Computed values

## PtIn2 (Fm-3m)
DFT-r2SCAN results
maximum phonon frequency at Γ (simulation cell): 163.8 cm-1

## Hg7S2Te5 (R3m)
DFT-PBEsol results
remark: metallic, and in good metals electrons carry most of the heat; the lattice part leaves out scattering by electrons, so may be too high
lowest ω_opt(Γ) (< 0 if imaginary): 12.41 cm-1
direction-averaged lattice contribution to the thermal conductivity at 300 K: 0.481 W/m-K
phonon thermal conductivity perpendicular to the c-axis at 300 K: 0.451 W/m-K
κ_L along the c axis at 300 K: 0.543 W/m-K
isotopically pure lattice thermal conductivity κ_pure at 300 K, averaged over x, y and z: 0.482 W/m-K

## BaMnN3 (Cmcm)
SevenNet-l3i5 (machine-learned potential) results
lowest ω_opt(Γ) (< 0 if imaginary): -141.9 cm-1

## InAl4P4As (R3m), +1% uniaxial strain along [1-100]
DFT-r2SCAN results
average lateral strain: -0.248 %

## LiCaIrH6 (F-43m)
DFT (LDA) results
ΔH_f: -0.7 eV/atom

## Cs2NbOCl5 (I4mm)
r2SCAN+D3(BJ) results
lowest ω_opt(Γ) (< 0 if imaginary): 25.93 cm-1
orientationally averaged electronic relative permittivity ε_r,∞: 2.895
isotropically averaged refractive index n(λ → ∞): 1.702
birefringence Δn (n_e − n_o): -0.069

## WRu3N4 (P3m1), using the WMo3N4 cell parameters
DFT-PBEsol results
mean nearest-neighbour distance: 2.003 Å
average distance from the Ru site to its 4 nearest neighbors: 2.000 Å

## RbNa2H3 (Immm), -0.75% [001] uniaxial strain
mBEEF results
E(ε) − E(0): 0.015 meV/atom
uniaxial tensile stress (negative in compression): -0.249 GPa

## gallium monosulfide (R-3m)
PBEsol+D3(BJ) results
atomic volume: 20 A^3/atom
expt.: GaS (P63/mmc): volume = 21.57 Å³/atom (diffraction)

## TaNiGa (F-43m), under biaxial strain of -2% in the (001) plane
PBEsol+DMFT results
largest long-lived d-shell local moment in the paramagnetic state: 0.000 μB
max. d-shell μ_inst: 1.052 μB

## In7PAs6 (R3m)
DFT-r2SCAN results
remark: without LO-TO splitting
ω_max(Γ): 316 cm-1

## Ti3Ir2AuGa2Al (Amm2)
DFT-PBEsol results
Debye temperature from elastic wave velocities: 380.2 K

## Au2Ni3AgIn2 (C222)
SevenNet-l3i5 (machine-learned potential) results
ΔH_f: 0.0 eV/atom

## Si3C (P3m1)
HISS results
DOS within ~0.2 eV of E_F: 0.092 states/eV per atom

## MgSc2GeO6 (R3)
B3PW91 results
calculated lowest direct bandgap: 6.531 eV

## K2NaH2F (Cmcm)
DFT-PBEsol results
longitudinal acoustic velocity (polycrystalline average): 4.779 km/s
polycrystalline transverse sound velocity: 2.838 km/s
Debye temperature from elastic wave velocities: 356.1 K

## Pt4GeSi (P4mm)
DFT-r2SCAN results
ρλ figure of merit for c-axis transport: 45.40 10⁻¹⁶ Ω m²

## wurtzite InN (P63mc), -2.4% uniaxial strain along [11-20]
DFT (LDA) results
remark: without LO-TO splitting
ω_max(Γ): 586 cm-1
expt.: InN (F-43m): highest zone-centre phonon = 457 cm⁻¹ (film, Raman scattering)

## Ga3BN4 (P-43m)
DFT-PBEsol results
longitudinal acoustic velocity (polycrystalline average): 8.337 km/s
polycrystalline transverse sound velocity: 4.853 km/s
Debye temperature from elastic wave velocities: 750.0 K

## ScReNi4 (F-43m)
AM05 results
total magnetic moment per atom: 0.4 Bohr magnetons per atom

## Mg2In2I3BrCl2 (Fmmm)
DFT-r2SCAN results
electron effective mass: 0.29 m0

## FeTaF6 (Fm-3m), +1% [001] uniaxial strain
DFT-r2SCAN results
DOS within ~0.2 eV of E_F: 0.629 states/eV per atom
near-E_F spin polarization: -100 %
max. atomic spin moment m_s: 3.424 μB
E(ε) − E(0): -3.994 meV/atom
uniaxial tensile stress (negative in compression): 0.507 GPa

## InGaAlN3 (P63mc)
DFT (LDA) results
calculated lowest direct bandgap: 0.955 eV

## vacancy-ordered double perovskite caesium hafnium chloride
SG4 results
ΔH_f: -2.0 eV/atom